{"formula": "Sn2SiGe2", "sg": "R3m", "case": "under biaxial strain of +2.4% in the (0001) plane", "xc": "GFN1-xTB (tight binding)", "energy relative to the unstrained cell [meV/atom]": 8.244, "mean in-plane stress, positive in tension [GPa]": 1.913}
{"formula": "NaSnCl3", "sg": "Pm", "case": "at the lattice parameters of CuSnCl3", "xc": "hybrid DFT (HSE06)", "theoretical smallest direct gap [eV]": 4.268}
{"formula": "Pb4Sn2S3Te3", "sg": "P3m1", "xc": "DFT (r2SCAN)", "hole mass (harmonic mean over directions) [m_e]": 0.153}
{"formula": "Cd4SSe3", "sg": "Pmm2", "xc": "hybrid DFT (HSE06)", "bulk modulus [GPa]": 52}
{"formula": "Hf2CSe MAX phase", "case": "under biaxial strain of +1.6% in the (0001) plane", "xc": "DFT (r2SCAN)", "strain normal to the (0001) plane [%]": -0.929}
{"formula": "BaLa2Pt", "sg": "R-3m", "xc": "AM05", "formation energy [eV per atom]": -0.48}
{"formula": "akimotoite (MgSiO3)", "case": "uniaxial strain ∥ [1-100]: -3%", "xc": "DFT (PBEsol)", "remark": "doubtful", "hole mass (harmonic mean over directions) [m_e]": 1.598}
{"formula": "Bi2GaS4I", "sg": "C2/m", "case": "at the lattice parameters of Bi2InS4I", "xc": "DFT (PBEsol)", "electron effective mass [electron masses]": 0.45}
{"formula": "LiIn5S4Se4", "sg": "P-42m", "xc": "SevenNet-0 (machine-learned potential)", "formation energy [eV per atom]": -0.64}
{"formula": "Sc4GaC2Bi", "sg": "P-6m2", "case": "at the lattice parameters of Sc4GaC2Sb", "xc": "DFT (r2SCAN)", "theoretical band gap [eV]": 0.00}
{"formula": "Ta2Pt2AlIn", "sg": "P-4m2", "xc": "hybrid DFT (HSE06)", "bulk modulus [GPa]": 186}
{"formula": "Ba2SrO3", "sg": "C2/m", "case": "ordered variant in C2/m", "xc": "DFT (PBEsol)", "formation energy [eV per atom]": -2.69}
{"formula": "Cu3W13", "sg": "Amm2", "xc": "PET-MAD-S 1.6 (machine-learned potential)", "formation energy [eV per atom]": 0.24}
{"formula": "NbRu2Al", "sg": "P4/mmm", "case": "P4/mmm order with 67% unlike pairs", "xc": "PET-OMat-S (machine-learned potential)", "volume [Å³ per atom]": 14.9, "measured": "NbRu2Al (Fm-3m): volume = 14.43 Å³/atom (diffraction)"}
{"formula": "MnNiTe2O8", "sg": "P-3m1", "xc": "mTASK", "remark": "doubtful", "hole mass (harmonic mean over directions) [m_e]": 0.616}
{"formula": "zinc-blende MgSe", "xc": "GLLB-SC", "hole mass (harmonic mean over directions) [m_e]": 0.632}
{"formula": "COTe", "sg": "R3m", "case": "+2% uniaxial strain along [11-20]", "xc": "PET-OMat-S+D3(BJ) (machine-learned potential)", "remark": "without LO-TO splitting", "highest zone-center phonon [cm⁻¹]": 1950}
{"formula": "LaYCu2O4", "sg": "P-3m1", "xc": "DFT-LDA", "electron effective mass [electron masses]": 0.83}
{"formula": "Cu2CdSnTe4", "sg": "I-42m", "case": "+2.4% biaxial strain in the (110) plane", "xc": "DFT (r2SCAN)", "lattice constant a [Å]": 6.276, "lattice constant c [Å]": 12.67, "density [g/cm³]": 5.784, "mean distance to the nearest neighbour [Å]": 2.667, "shortest distance from Te to its first shell of neighbours [Å]": 2.601, "longest distance from Te to its first shell of neighbours [Å]": 2.880, "measured": "unstrained Cu2CdSnTe4 (tetragonal, I-42m): a = 6.198, c = 12.256 Å, density = 6.1318 g/cm³ (calculated from lattice parameters, X-ray diffraction)"}
{"formula": "C12H4F4Cl2O2", "sg": "P-1", "case": "under 3 GPa pressure", "xc": "rVV10", "theoretical band gap [eV]": 0.80}
{"formula": "NbIr2", "sg": "C2/m", "xc": "BEEF-vdW", "volume [Å³ per atom]": 15.7}
{"formula": "In3GaTeSe3", "sg": "Pm", "case": "Pm order with 33% unlike pairs", "xc": "rev-vdW-DF2", "remark": "doubtful: the gap is so narrow that the bands may be crossed or inverted", "theoretical band gap [eV]": 0.05}
{"formula": "CaCu3InS4", "sg": "Ama2", "xc": "rSCAN", "remark": "doubtful: it includes the strain energy of another functional's geometry", "formation energy [eV per atom]": -0.83}
{"formula": "Tl2NbBr6", "sg": "C2/m", "xc": "MACE-MPA-0 (machine-learned potential)", "formation energy [eV per atom]": -1.07}
{"formula": "C14H12Cl6Si2", "sg": "P-1", "xc": "DD-PBE0", "theoretical smallest direct gap [eV]": 6.833}
{"formula": "TiFe2CoNi", "sg": "P4mm", "case": "at the lattice parameters of MnFe2CoNi", "xc": "hybrid DFT (HSE06)", "theoretical band gap [eV]": 0.00}
{"formula": "MnGaAl2", "sg": "I4/mmm", "xc": "DFT (PBEsol)", "theoretical band gap [eV]": 0.00}
{"formula": "Rb2KNF6", "sg": "Fm-3m", "xc": "hybrid DFT (HSE06)", "volume [Å³ per atom]": 16.2}
{"formula": "Co3Pt2Si5", "sg": "C2/m", "xc": "MACE-MPA-0 (machine-learned potential)", "formation energy [eV per atom]": -0.33}
{"formula": "BaBiO3", "sg": "P-1", "xc": "vdW-DF2", "density of states within about 0.2 eV of the Fermi level [states/eV per atom]": 0.057}
{"formula": "NaMoTl2F6", "sg": "Fm-3m", "xc": "sX-LDA", "largest spin moment on one atom [μB]": 2.679}
{"formula": "CaAu2GeS2Se2", "sg": "C2", "xc": "vdW-DF-cx", "electron effective mass [electron masses]": 0.31}